- ilmenite SnCdO3, point defect Bi_{Cd}, 1 in 8: r²SCAN lattice constant a 5.514 Å, lattice constant c 15.17 Å, mean distance from the doped site to its 6 nearest neighbours 2.384 Å, change in volume per atom 2.379 %
- cubic TiCs2F6 (Fm-3m, #225), substitutional vanadium on the titanium site, 1 in 4: r²SCAN net spin moment of the cell 1 μB, largest spin moment on one atom 0.868 μB
- trigonal Re2NiO8 (P-3m1, #164), neutral point defect Ni_{Re}, 33-atom cell, from the pure elements: r²SCAN+rVV10 formation energy 10.09 eV
- SrGa5 (P6/mmm), (11-20) surface, 9.1 Å film: HSE (remark: doubtful) density of states within about 0.2 eV of the Fermi level 0.427 states/eV per atom
- HgZnSe2 (Pna21), (100) surface, 7.2 Å film: HLE16 ionization energy 7.16 eV
- Sc2MnFeCGe2 (Cm): HSE (remark: doubtful: it includes the strain energy of another functional's geometry) formation energy -0.29 eV per atom
- monoclinic SbVO4(001) surface (P21/c, #14), 5.2 Å film: HSE (remark: not the ground state) calculated band gap 2.47 eV
- tetragonal Fe3V2Ta (P4/mmm, #123): r²SCAN calculated band gap 0.00 eV
- LaCuO3 (R-3c), As substituting for Cu, 25% As: GGA-PBEsol density of states within about 0.4 eV of the Fermi level 0.254 states/eV per atom
- D03 GaFe3 (Fm-3m, #225), point defect Sn_{Ga}, 12.5% Sn: r²SCAN density of states within about 0.4 eV of the Fermi level 0.752 states/eV per atom, spin polarisation near the Fermi level -55.69 %, net spin moment of the cell 61.01 μB, largest spin moment on one atom 2.742 μB
- rhombohedral FeMn3Si4 (R3, #146), neutral point defect Fe_{Si} (next to 1 Fe, 6 Mn and 6 Si), 32-atom cell, from the pure elements: HSE (remark: doubtful: it includes the strain energy of another functional's geometry) formation energy 0.95 eV
- CoNi3Al3 (Imm2), (100) surface, 6.6 Å film: r²SCAN+rVV10 magnetic moment 0.32 μB per atom
- SbAsTe3 (Pnma), sheet, 1 layer: rVV10 cleavage energy 0.46 J/m²
- orthorhombic Nb5Si3 (Fmmm, #69): vdW-DF-cx density of states within about 0.4 eV of the Fermi level 0.416 states/eV per atom
- orthorhombic AgCNS, point defect Pb_{Ag}, 1 in 8: r²SCAN+rVV10 calculated widest gap near the Fermi level 1.843 eV, calculated gap between filled and empty levels 0.632 eV; vs observed: AgCNS (C2/c): band gap = 3.4 eV (powder, nanostructure, diffuse reflectance)
- trigonal NiCo2Fe3 (P3m1, #156): HSE (remark: not the ground state; doubtful: it includes the strain energy of another functional's geometry) formation energy 0.10 eV per atom
- tetragonal Co3Rh(110) surface (P4/mmm, #123), 3.6 Å film: DFT-LDA (remark: doubtful: it includes the strain energy of another functional's geometry) surface energy 3.23 J/m²
- tetragonal NiPtMo6 (P4/mmm, #123): PBEsol+DMFT largest lasting moment of a d shell in the paramagnet 0.101 μB, largest instantaneous moment of a d shell 1.767 μB
- orthorhombic GaMgSr (Pnma, #62): HSEsol density of states within about 0.4 eV of the Fermi level 0.537 states/eV per atom
- Sc7GaN8 (C2/m), neutral Ga-on-Sc antisite (site 3 of 4), 32-atom cell: r²SCAN mean outward shift of the defect site's first shell of neighbours -0.016 Å, largest shift of a host atom 0.019 Å
- orthorhombic SnSr2O4 (Cmce, #64), point defect W_{Sn}, 1 in 4: AM05 net spin moment of the cell 1.945 μB, largest spin moment on one atom 1.441 μB
- orthorhombic CoZrSi2 (Immm, #71), substitutional vanadium on the zirconium site (14-fold site), 1 in 8: PET-OMat-S (machine-learned potential) substitution energy 2.65 eV
- TiNb4Mo5 (P4/mmm), (101) surface, 12.5 Å film: r²SCAN surface energy 2.96 J/m²
- K2NiF4-type Ca2SiO4(100) surface, 8.9 Å film: GGA-PBEsol calculated smallest direct gap 3.321 eV
- zinc-blende ZnSe (F-43m): DD-RSH-CAM calculated widest gap near the Fermi level 2.960 eV, calculated gap between filled and empty levels 2.960 eV; vs observed: band gap = 2.7 eV (bulk)
- monoclinic Al5Ti (C2/m, #12), point defect Ge_{Al} (site 1 of 3), 1 in 30: GGA-PBEsol density of states within about 0.4 eV of the Fermi level 0.632 states/eV per atom
- MgAu7Al2 (I4/mmm), (110) surface, 6.4 Å film: r²SCAN surface energy 0.99 J/m²
- Fe2CoGe (F-43m): r²SCAN density of states within about 0.4 eV of the Fermi level 0.615 states/eV per atom, spin polarisation near the Fermi level -37.17 %, largest spin moment on one atom 2.856 μB
- MgHgZn2Se4 (I-42m): r²SCAN volume 25.2 Å³ per atom
- tetragonal Rh5Nb4As5 (I-4, #82), point defect Sb_{As} (8-fold site), 1 in 15: r²SCAN lattice constant a 9.358 Å, lattice constant c 5.950 Å, mean distance from the doped site to its 8 nearest neighbours 2.836 Å, change in volume per atom 0.847 %
- monoclinic ZnNaRbS2 (C2/c, #15): DD-RSH-CAM calculated widest gap near the Fermi level 4.540 eV, calculated gap between filled and empty levels 4.540 eV
- monoclinic LaBrI2(010) surface (P21/m, #11), 11.4 Å film: HSE electron affinity 3.09 eV